4H-SnS2, -0.8% biaxial strain in the (0001) plane; PBE+D3(BJ); lattice constant a 3.639 Å; lattice constant c 11.73 Å; density 4.514 g/cm³; mean distance to the nearest neighbour 2.575 Å; shortest distance from S to its first shell of neighbours 2.575 Å; longest distance from S to its first shell of neighbours 2.576 Å [experiment: unstrained SnS2 (P-3m1): density = 4.5 g/cm³ (288 to 298 K); unstrained SnS2 (berndtite-4H, P63mc): a = 3.65, c = 11.8 Å]
WMo2VS8 (space group P3m1), +3% uniaxial strain along [11-20]; PBE+D3(BJ); lattice constant a 3.155 Å; lattice constant c 23.80 Å; density 5.429 g/cm³; mean distance to the nearest neighbour 2.380 Å; shortest distance from V to its first shell of neighbours 2.342 Å; longest distance from V to its first shell of neighbours 2.366 Å
SnCsClI2 (space group Pmmm, orthorhombic), -1.5% uniaxial strain along [010]; DFT (PBE); lattice constant a 4.664 Å; lattice constant b 5.452 Å; lattice constant c 8.559 Å; density 4.127 g/cm³; mean distance to the nearest neighbour 3.215 Å; shortest distance from Cl to its first shell of neighbours 2.726 Å
Al3GaN4 (space group Pm, monoclinic), Pm order with 42% unlike pairs; r2SCAN meta-GGA; lattice constant a 5.410 Å; lattice constant b 3.125 Å; lattice constant c 10.08 Å; density 4.029 g/cm³; mean distance to the nearest neighbour 1.893 Å
TlNaO2 (space group R-3m, rhombohedral); DFT (PBEsol); lattice constant a 3.367 Å; lattice constant c 16.49 Å; density 7.984 g/cm³; mean distance to the nearest neighbour 2.344 Å [experiment: a = 3.35, c = 16.5 Å (powder, diffraction)]
high-temperature tetragonal NiLa2O4, at 2 GPa; DFT (PBE); lattice constant a 3.965 Å; lattice constant c 12.71 Å; density 6.657 g/cm³; mean distance to the nearest neighbour 2.200 Å; mean distance from the Ni site to its 4 nearest neighbours 1.983 Å [experiment: NiLa2O4 (Fmmm) at ambient pressure: density = 7.02 g/cm³ (powder, 298 K, from literature cell parameters, X-ray density); NiLa2O4 (K2MgF4 type, I4/mmm) at ambient pressure: a = 3.855, c = 12.652 Å]
Zn2SiGeP4 (space group Pc, monoclinic), +2.4% biaxial strain in the (010) plane; r2SCAN meta-GGA; lattice constant a 6.399 Å; lattice constant b 6.440 Å; lattice constant c 10.09 Å; density 3.671 g/cm³; mean distance to the nearest neighbour 2.303 Å; shortest distance from Ge to its first shell of neighbours 2.336 Å
Al3Ga3Fe2 (space group P2/m, monoclinic), +0.5% biaxial strain in the (001) plane; DFT (PBE); lattice constant a 6.307 Å; lattice constant b 6.513 Å; lattice constant c 6.264 Å; density 5.186 g/cm³; mean distance to the nearest neighbour 2.384 Å; shortest distance from Fe to its first shell of neighbours 2.365 Å
NiAs-type MoN (space group P63/mmc), -1% biaxial strain in the (0001) plane; DFT (PBEsol); lattice constant a 2.804 Å; lattice constant c 5.675 Å; density 9.447 g/cm³; mean distance to the nearest neighbour 2.153 Å; shortest distance from Mo to its first shell of neighbours 2.153 Å; longest distance from Mo to its first shell of neighbours 2.153 Å [experiment: unstrained MoN (hexagonal): density = 9.18 g/cm³ (theoretical density)]
ZnMgO2 (space group P3m1, trigonal), -0.75% uniaxial strain along [0001]; DFT (PBEsol); lattice constant a 3.273 Å; lattice constant c 20.39 Å; density 4.271 g/cm³; mean distance to the nearest neighbour 1.972 Å; shortest distance from Mg to its first shell of neighbours 1.962 Å; longest distance from Mg to its first shell of neighbours 1.988 Å
CsRbZrF6 (space group P-3m1); r2SCAN meta-GGA; lattice constant a 6.276 Å; lattice constant c 9.723 Å; density 4.242 g/cm³; mean distance to the nearest neighbour 2.237 Å; shortest distance from Cs to its first shell of neighbours 3.006 Å; longest distance from Cs to its first shell of neighbours 3.230 Å
B2 AlRh (space group Pm-3m, cubic), at 5 GPa; DFT (PBEsol); lattice constant a 2.950 Å; density 8.399 g/cm³; mean distance to the nearest neighbour 2.555 Å; shortest distance from Rh to its first shell of neighbours 2.555 Å; longest distance from Rh to its first shell of neighbours 2.555 Å; change in volume -2.209 % [experiment: AlRh (CsCl type, Pm-3m) at ambient pressure: a = 2.986 Å; AlRh (Pm-3m) at ambient pressure: density = 8.1 g/cm³ (X-ray)]